First-principles data

1. Hf₆CN [P-31c]: vdW-DF3-opt2 density of states within about 0.4 eV of the Fermi level 0.755 states/eV per atom
2. paramontroseite VO₂, Mg-on-vanadium substitution, sublattice concentration 1/8: PBEsol density of states within about 0.4 eV of the Fermi level 0.462 states/eV per atom, spin polarisation near the Fermi level 67.03 %, net spin moment of the cell 5 μB, largest spin moment on one atom 0.846 μB
3. Ta₂NbSi₃C₆ [P3m1]: OFR2 density of states within about 0.4 eV of the Fermi level 0.218 states/eV per atom
4. TiFeCoGa [F-43m], neutral Fe vacancy, 32-atom cell: r2SCAN density of states within about 0.4 eV of the Fermi level 0.364 states/eV per atom
5. ordered Ga₀.₅Al₀.₅Bi [R3m]: WC density of states within about 0.4 eV of the Fermi level 0.101 states/eV per atom
6. Zr₃NbN₄ [R-3m]: PBEsol density of states within about 0.4 eV of the Fermi level 0.366 states/eV per atom
7. Nb₆CP₂ [C2/m]: AM05 density of states within about 0.4 eV of the Fermi level 0.464 states/eV per atom
8. La₂Au₃GaAl₄ [P-4m2], Sn-on-Al substitution (site 2 of 3), with 25% tin: mBEEF density of states within about 0.4 eV of the Fermi level 0.347 states/eV per atom
9. Hf2O [Pnnm]: r2SCAN density of states within about 0.4 eV of the Fermi level 0.320 states/eV per atom
10. RbMnVBr₆ [P312], neutral H in an interstitial position, periodic cell with 27 atoms: PBEsol density of states within about 0.4 eV of the Fermi level 0.434 states/eV per atom, spin polarisation near the Fermi level 100 %, net spin moment of the cell 22 μB, largest spin moment on one atom 4.418 μB
11. W₂B [I4/mcm], O-on-B substitution, with 12.5% oxygen: HSE06 density of states within about 0.4 eV of the Fermi level 0.477 states/eV per atom
12. HfZr₂Rh₂NiAl₃ [Cm], neutral vacant Al site (site 1 of 2), periodic cell with 27 atoms: r2SCAN+SOC density of states within about 0.4 eV of the Fermi level 0.537 states/eV per atom
13. Fe3Ge [Pm-3m]: r2SCAN density of states within about 0.4 eV of the Fermi level 0.485 states/eV per atom, spin polarisation near the Fermi level -4.36 %, largest spin moment on one atom 2.620 μB [measured: ordered moment = 2.2 μB (for Fe, magnetization and Mossbauer spectroscopy)]
14. Hf₄Ti₃N₇ [R3m], C-on-N substitution (site 5 of 7), with 4.76% carbon: HSE06 density of states within about 0.4 eV of the Fermi level 0.274 states/eV per atom
15. Sc6ZnSb2 [P-62m], neutral Sb vacancy, 27-atom cell: r2SCAN density of states within about 0.4 eV of the Fermi level 1.220 states/eV per atom
16. MoCu₅ [P2/m]: r2SCAN density of states within about 0.4 eV of the Fermi level 0.517 states/eV per atom
17. Ti₂FePt₂CuAl₂ [P-4m2]: r2SCAN density of states within about 0.4 eV of the Fermi level 0.470 states/eV per atom, spin polarisation near the Fermi level 10.62 %, largest spin moment on one atom 2.102 μB
18. ZnCdGa [P4/nmm]: vdW-DF3-opt2 density of states within about 0.4 eV of the Fermi level 0.351 states/eV per atom
19. Ti₃Se₃S₂Te [Cm]: BEEF-vdW density of states within about 0.4 eV of the Fermi level 0.428 states/eV per atom, energy of mixing from Ti3S5Te and Ti3Se5Te in the P31m structure -7.600 meV/atom
20. ZrTaS₂Te₂ [P3m1], vanadium-on-Ta substitution, sublattice concentration 1/4: LDA density of states within about 0.4 eV of the Fermi level 0.476 states/eV per atom, spin polarisation near the Fermi level 9.30 %, net spin moment of the cell 2.655 μB, largest spin moment on one atom 1.782 μB
21. Ta₂Ni₅ [Ibam]: MS0 density of states within about 0.4 eV of the Fermi level 0.818 states/eV per atom
22. RuCo₄Ni₂ [I4mm], neutral vacant Co site (next to 4 Co, 4 Ni and 4 Ru), periodic cell with 35 atoms: r2SCAN+rVV10 density of states within about 0.4 eV of the Fermi level 1.008 states/eV per atom, spin polarisation near the Fermi level -48.73 %, net spin moment of the cell 44.73 μB, largest spin moment on one atom 1.987 μB
23. CeNiB4 [I4/mmm]: TM density of states within about 0.4 eV of the Fermi level 0.841 states/eV per atom
24. La8Sn5P [I-4]: MS1 density of states within about 0.4 eV of the Fermi level 0.680 states/eV per atom